Q: What does DFT (PBEsol) give for HfZrN (Cmmm, #65) (under biaxial strain of -0.8% in the (100) plane)?
A: The DOS at E$_{F}$ is 0.469 states/eV per atom, the total energy per atom referenced to zero strain is 2.865 meV per atom and the mean biaxial stress (tension positive) is -3.621 GPa.

Task: estimate the DFT (PBEsol) result for MgZn$_{2}$O$_{3}$ (Cmc2$_{1}$, #36) (remark: doubtful).
Answer: hole effective mass (harmonic mean over directions) 0.795 m₀

Task: estimate the DFT (PBE) result for Pt3Pd3GeSi2 (P-62m) (+2.4% biaxial strain in the (0001) plane).
Answer: volume per atom 15.2 Å³/atom

Q: What does MACE-MPA-0 (machine-learned potential) give for ScAlO$_{3}$ (R32, #155)?
A: The C$_{44}$ is 88.81 GPa, the isotropic Poisson ratio (VRH) is 0.281, the v$_{L}$ (polycrystal) is 9.113 km/s, the S-wave velocity of the polycrystalline material is 5.029 km/s and the Debye temperature from elastic constants is 766.2 K.
As measured, ScAlO3 (Pnma) has a longitudinal speed of sound of 9.25 km/s (polycrystal, bulk density 4.15 g/cm3). As measured, ScAlO3 (perovskite, Pnma) has a transverse speed of sound of 5.72 km/s (isotropic aggregate).

Task: estimate the r2SCAN meta-GGA result for In$_{5}$NAs$_{4}$ (I$\bar{4}$m2, #119).
Answer: enthalpy of formation -0.22 eV/atom

Q: What does Tersoff (force field) give for wurtzite GaN (P6$_{3}$mc, #186) (under biaxial strain of +1.2% in the (11$\bar{2}$0) plane)?
A: The volume per atom is 11.5 Å³/atom.
In experiments on unstrained GaN (P63mc), the volume is 11.52 Å³/atom (diffraction).

Q: What does PET-MAD-S 1.6+D3(BJ) (machine-learned potential) give for zinc-blende SnSi (under biaxial strain of -3% in the (111) plane)?
A: The total energy per atom referenced to zero strain is 19.08 meV per atom and the mean biaxial stress (tension positive) is -4.042 GPa.

Task: estimate the DFT (PBEsol) result for CdMg$_{4}$O$_{5}$ (Cm, #8).
Answer: volume per atom 12.7 Å³/atom

Task: estimate the PBE+D3(BJ) result for Al$_{4}$Te$_{2}$SeS (P3m1, #156) (uniaxially strained by -1% along [1$\bar{1}$00]).
Answer: effective mass of electrons 0.43 m₀

Task: estimate the DFT (PBEsol) result for K2Hf2O5 (Pnna) (-1.5% biaxial strain in the (001) plane).
Answer: longest K–X distance (X = first-shell neighbor) 2.681 angstrom and (001) out-of-plane strain 1.618 %

Task: estimate the DFT (PBEsol) result for Ba$_{2}$FeNiO$_{6}$ (P4/mmm, #123).
Answer: theoretical energy band gap 0.00 eV

Task: estimate the EAM (force field) result for Pd$_{2}$CoNi (P3m1, #156) (remark: without LO-TO splitting).
Answer: ω$_{max}$(Γ) 277 1/cm